Computed values

| formula | space group | case | functional | remark | result | experiment |
|---|---|---|---|---|---|---|
| Ta | Im-3m | neutral O interstitial, 32-atom cell | r2SCAN | - | DOS near E_F (about ±0.4 eV) 1.075 states/eV per atom | - |
| C14 Mg2Y | P63/mmc | - | PBE | - | DOS near E_F (about ±0.4 eV) 1.038 states/eV per atom | - |
| MnFe2NiB2 | Fmm2 | Cu substituting for Ni, 1 in 6 | PBEsol | - | DOS near E_F (about ±0.4 eV) 0.720 states/eV per atom; spin polarization near E_F 3.65 %; total magnetic moment per cell 33.01 Bohr magnetons; maximum local spin moment 1.972 Bohr magnetons | - |
| Ti₂AlN MAX phase | - | neutral interstitial O, 32 atoms/cell | r2SCAN | - | DOS near E_F (about ±0.4 eV) 0.413 states/eV per atom | - |
| Hf₂ZrC₂N | P2/m | - | PBEsol | - | DOS near E_F (about ±0.4 eV) 0.191 states/eV per atom; energy of mixing ΔE_mix (reference states: Hf₂ZrN₃ and Hf₂ZrC₃, both in space group P2/m) -52.92 meV per atom | - |
| LiInW₂O₆ | Fm-3m | - | PBEsol | - | DOS near E_F (about ±0.4 eV) 0.234 states/eV per atom; Hill shear modulus 95.44 GPa; VRH-averaged elastic modulus E 250.7 GPa; highest Γ-point phonon frequency of the simulation cell 830.2 cm⁻¹; Voigt-Reuss-Hill Poisson ratio ν_VRH 0.313; polycrystalline P-wave velocity 6.579 km/s | - |
| WCrB₈ | C2/m | C incorporated on the B sublattice (site 2 of 4), 6.25% C doping | PBE | - | DOS near E_F (about ±0.4 eV) 0.146 states/eV per atom | - |
| Nb2Mo2Se3S3 | Pm | - | GFN1-xTB (tight binding) | - | DOS near E_F (about ±0.4 eV) 0.541 states/eV per atom; Hill shear modulus 39.78 GPa; VRH-averaged elastic modulus E 99.14 GPa; highest Γ-point phonon frequency of the simulation cell 352.2 cm⁻¹; energy of mixing ΔE_mix (reference states: NbMoSe₃ and NbMoS₃, both in space group P21/m) -16.48 meV per atom; Voigt-Reuss-Hill Poisson ratio ν_VRH 0.246 | - |
| ZrTiC₂ | R-3m | W incorporated on the Ti sublattice, 25% W doping | MS2 | - | DOS near E_F (about ±0.4 eV) 0.240 states/eV per atom | - |
| Sr₂TiNbO₆ | I4/m | La incorporated on the Sr sublattice, site fraction 1/6 | AM05 | - | DOS near E_F (about ±0.4 eV) 0.246 states/eV per atom | - |
| Pt2HgSe3 | P-3m1 | - | LDA | - | DOS near E_F (about ±0.4 eV) 0.186 states/eV per atom | - |
| pyrite-type gold diantimonide | - | - | optB88-vdW | - | DOS near E_F (about ±0.4 eV) 0.426 states/eV per atom | - |
| SnGe2 | P-3m1 | P substituting for Ge (next to 4 Ge), 1 in 16 | r2SCAN+rVV10 | - | DOS near E_F (about ±0.4 eV) 0.123 states/eV per atom | - |
| Si3C2Ge | P21 | Bi substituting for Ge, 1 in 4 | PBEsol | - | DOS near E_F (about ±0.4 eV) 0.146 states/eV per atom | - |
| FeB-type hafnium monosilicide | - | - | PBE | - | DOS near E_F (about ±0.4 eV) 0.286 states/eV per atom | - |
| LiAg₂Ga | Fm-3m | Cd incorporated on the Ag sublattice, site fraction 1/16 | LDA | - | DOS near E_F (about ±0.4 eV) 0.268 states/eV per atom | - |
| BaCuP | P6₃/mmc | Zn incorporated on the Cu sublattice, 12.5% Zn doping | PBE | - | DOS near E_F (about ±0.4 eV) 0.270 states/eV per atom | - |
| Pd₄Al₃Ge | R3 | Sb incorporated on the Ge sublattice, site fraction 1/4 | r2SCAN | doubtful | DOS near E_F (about ±0.4 eV) 0.255 states/eV per atom | - |
| HfZrCN | R3m | neutral C-on-N antisite, 28 atoms/cell | PBE | - | DOS near E_F (about ±0.4 eV) 0.235 states/eV per atom | - |
| Hf₃ZrCN₃ | R3m | neutral Zr-on-Hf antisite (site 3 of 3), 32 atoms/cell | PBE | - | DOS near E_F (about ±0.4 eV) 0.283 states/eV per atom | - |
| InAlPSb | P3m1 | Ge incorporated on the P sublattice, site fraction 1/9 | PBEsol | doubtful: the average over energy may be far from the value at the Fermi level itself, and can even change the other way | DOS near E_F (about ±0.4 eV) 0.116 states/eV per atom | - |
| C49 hafnium disilicide | Cmcm | - | TPSS | - | DOS near E_F (about ±0.4 eV) 0.276 states/eV per atom | - |
| Sn3SiGe4 | Fmm2 | - | r2SCAN | - | DOS near E_F (about ±0.4 eV) 0.046 states/eV per atom; energy of mixing ΔE_mix (reference states: SnGe and SiGe, both in space group Pmma) 22.23 meV per atom | - |
| AuCu3-type LuGa₃ | - | - | PW91 | doubtful: the k-mesh, or the interpolation on it, may be too coarse | DOS near E_F (about ±0.4 eV) 0.351 states/eV per atom | - |
| Sr₄Bi₃ | I-43d | neutral Sr-on-Bi antisite, 28 atoms/cell | PBEsol | - | DOS near E_F (about ±0.4 eV) 0.146 states/eV per atom | - |
| Zr₂TiN₃ | P2/m | Nb incorporated on the Zr sublattice (site 2 of 3), 25% Nb doping | PBEsol | - | DOS near E_F (about ±0.4 eV) 0.396 states/eV per atom | - |
| Ta3WSi2 | C2 | - | r2SCAN+SOC | doubtful: the average over energy may be far from the value at the Fermi level itself, and can even change the other way | DOS near E_F (about ±0.4 eV) 0.545 states/eV per atom | - |
| RuCuAl4 | I422 | - | PBE | - | DOS near E_F (about ±0.4 eV) 0.503 states/eV per atom | - |
| Hf₃Ti₃N₄ | R32 | neutral Ti interstitial, 40 atoms/cell | PBEsol | - | DOS near E_F (about ±0.4 eV) 0.443 states/eV per atom | - |
| full-Heusler FeCo₂Si | - | - | PBEsol | - | DOS near E_F (about ±0.4 eV) 0.792 states/eV per atom; spin polarization near E_F -48.70 %; maximum local spin moment 2.696 Bohr magnetons | ordered moment = 2.6 μB (L2_1 full Heusler, for Fe, 300 K, XMCD at L2) |
| PtHgSn | F-43m | - | PBEsol | - | DOS near E_F (about ±0.4 eV) 0.428 states/eV per atom | - |
| ZrTa₄C₅ | I4/m | neutral C vacancy (next to 4 Ta and 2 Zr), 30 atoms/cell | PBEsol | - | DOS near E_F (about ±0.4 eV) 0.325 states/eV per atom | - |